First-principles data

[r2SCAN+rVV10] Al2CTe in I-42d: bulk modulus B = 98 GPa
[r2SCAN+rVV10] Sn2(BF4)F3 in Pnma, No. 62: bulk modulus B = 21 GPa
[r2SCAN+rVV10] Ba12PtAu6 in R-3, No. 148: bulk modulus B = 22 GPa
[r2SCAN] GeSiO4 in P3121: bulk modulus B = 42 GPa
[r2SCAN] Ag2SeO4 in Fddd: bulk modulus B = 63 GPa
[r2SCAN+U] claudetite II (As2O3): bulk modulus B = 15 GPa [expt.: bulk modulus = 21 GPa (synchrotron powder diffraction in helium to 30 GPa)]
[r2SCAN] SrLaMnTaO6 in P2_1, No. 4: bulk modulus B = 148 GPa
[r2SCAN+rVV10] Rh7MoSe36Cl24 in P1: bulk modulus B = 17 GPa